HgISbTe in Cm, Ga-for-Hg substitution, 1 of 6 replaced / HSE06 / computed widest DOS gap near the Fermi level EF: 0.433 eV / computed HOMO-LUMO gap: 0.000 eV
CaLa2O2 in I4/mmm / MACE-MPA-0 (machine-learned potential) (remark: doubtful: it relaxed to a cell whose proportions differ from the given one's by over 8%) / elastic stiffness c44: 8.99 GPa / VRH Poisson's ratio: 0.295 / polycrystalline P-wave velocity: 3.880 km/s / aggregate shear-wave velocity VS: 2.091 km/s / Debye temperature from elastic wave velocities: 226.5 K
CdS2Sn in P4/mmm, Ga-for-Sn substitution, 1 of 8 replaced / rVV10 / ΔE_sub: 0.1 eV
N8Sc7Y in P4/mmm, C-for-N substitution (site 3 of 5), dopant: C, 12.5% / r²SCAN+D3(BJ)-ATM (remark: doubtful) / net spin magnetic moment per cell: 0.169 μB / largest on-site spin moment: 0.081 μB
Br2Se2Zr in C2/m, Te-for-Br substitution, 1 of 12 replaced / r²SCAN+D3(BJ) / computed widest DOS gap near the Fermi level EF: 0.623 eV / computed HOMO-LUMO gap: 0.623 eV
Co2Al5 in P63/mmc, neutral Co vacancy (6-fold site), 28-atom cell / r2SCAN / average nearest-neighbor outward relaxation at the defect site: -0.080 Å / largest displacement of a host atom: 0.095 Å
Rb2VCl3F in Immm, (100) surface, 4.2 Å film / HSE06 (remark: not the ground state) / surface formation energy: 0.3 J/m2
Ge2SeSnTe2(010) surface in Cm, 6.3 Å thick film / HSE03 (remark: doubtful: the k-mesh, or the interpolation on it, may be too coarse) / computed band gap Eg: 0.5 eV
In2Si2O7 in Fd-3m, Ge substituting for Si, 1 in 8 / r²SCAN+D3(BJ)-ATM / computed widest DOS gap near the Fermi level EF: 2.606 eV / computed HOMO-LUMO gap: 2.606 eV
kusachiite (copper bismuth oxide) / r2SCAN (remark: not the ground state) / largest on-site spin moment: 0.632 μB [observed: ordered moment = 0.63 μB (for Cu, very low temperature)]
Ge2La2Sc(100) surface in P4/mbm, 11.2 Å thick film / HSE06 (remark: doubtful: the smearing may have much effect on the result) / workfunction: 2.4 eV
Ag2CrF8Ga in Cmmm, neutral F vacancy (next to 1 Ga), cell size N_atoms = 24 / HSE06 (remark: doubtful: the moment doesn't fit the electron count, so bands are partly filled on this k-mesh) / computed widest DOS gap near the Fermi level EF: 2.563 eV / computed HOMO-LUMO gap: 0.000 eV / net spin magnetic moment per cell: 6 μB / largest on-site spin moment: 2.556 μB
AsC2Hf4S(11-20) surface in P-6m2, 8.4 Å thick film / HSE06 / DOS within ~0.2 eV of EF: 0.354 states/eV per atom
In2PdSc in C2/m, Pb-for-In substitution (12-fold site), 1 of 16 replaced / SOGGA / DOS within ~0.4 eV of EF: 0.576 states/eV per atom
Hf3Te8V in R-3m / r²SCAN+D3(BJ) / formation energy per atom: -0.8 eV atom⁻¹
Si3Ge2Sn in I-4m2 / PET-OMAD-S (machine-learned potential) / Voigt–Reuss–Hill shear modulus: 33.37 GPa / modulus of elasticity (Hill average): 86.21 GPa / elastic stiffness c11: 122.4 GPa / elastic stiffness c12: 34.19 GPa / elastic stiffness c13: 51.54 GPa / elastic stiffness c33: 101.5 GPa
ordered Mg0.25Zn0.75O in Pmc21 / HSE06 / computed widest DOS gap near the Fermi level EF: 3.041 eV / computed HOMO-LUMO gap: 3.041 eV [observed: Mg0.25Zn0.75O (alloy, P63mc): band gap = 3.83 eV (film, optical absorption)]
CaGaPt(11-20) surface in P-6m2, 4.3 Å thick film / MS-PBEl (remark: doubtful) / DOS within ~0.2 eV of EF: 0.518 states/eV per atom
PdPt4Rh3 in C2/m, Ag-for-Rh substitution (next to 8 Pt and 4 Rh), 1 of 12 replaced / r2SCAN / ΔE_sub: 0.3 eV
ordered PbS0.8Se0.2(110) surface in I4/m, 13.3 Å thick film / SCAN+rVV10 / E_vac − E_CBM: 3.4 eV
GaO3Sc in R3c / rSCAN / computed band gap Eg: 4.5 eV
Sc5Si2Te in Fmmm / r2SCAN / a: 10.16 Å / cell parameter along the b axis: 10.16 Å / c: 12.84 Å
KLi2SbSe4(100) surface in I-42m, 10.5 Å thick film / GW (G₀W₀@r²SCAN) / computed band gap Eg: 3.8 eV
InNiF6 in R-3, Pb substituting for In, 1 in 4 / vdW-DF2 (remark: doubtful: the moment doesn't fit the electron count, so bands are partly filled on this k-mesh) / computed widest DOS gap near the Fermi level EF: 0.586 eV / computed HOMO-LUMO gap: 0.000 eV
CdI2 (cadmium iodide) in R-3m, freestanding sheet, 2L / r²SCAN+D3(BJ) / hole effective mass (harmonic mean over directions): 0.644 m_e
CuNiZr2(100) surface in P21/m, 9.9 Å thick film / HSE06 / computed band gap Eg: 0.0 eV
CaCu4Mg2, slab cut parallel to the (100) plane, approximately 8 Å thick, indexed in the unit cell of the ordered structure / optB88-vdW (remark: doubtful) / DOS within ~0.2 eV of EF: 0.329 states/eV per atom
Mg3V2O8 in R-3m / HSE06 / computed widest DOS gap near the Fermi level EF: 4.978 eV / computed HOMO-LUMO gap: 4.978 eV [observed: Mg3V2O8 (Cmce): optical gap = 3.85 eV (fundamental absorption boundary, optical absorption)]
ilmenite CdSnO3 in R-3, Rh substituting for Sn, 1 in 8 / HSE06 / computed HOMO-LUMO gap: 1.794 eV / net spin magnetic moment per cell: 1 μB / largest on-site spin moment: 0.739 μB
rutile tin dioxide in P42/mnm, Na-for-Sn substitution, dopant: Na, 25% / PBEsol+SOC (remark: doubtful: a missing or small moment may come from starting with too little spin, or none) / net spin magnetic moment per cell: 0.000 μB / largest on-site spin moment: 0.000 μB
Hf2CSi in P63/mmc / PET-OMat-S (machine-learned potential) / compression modulus: 162 GPa
AlGa2Te3 in C2/m / HSE06+D3 / a: 17.94 Å / cell parameter along the b axis: 4.091 Å / c: 10.68 Å / crystallographic density Dx: 4.865 g cm⁻³ / average distance from each atom to its closest neighbor: 2.561 Å / β angle of the conventional unit cell: 106.9 degrees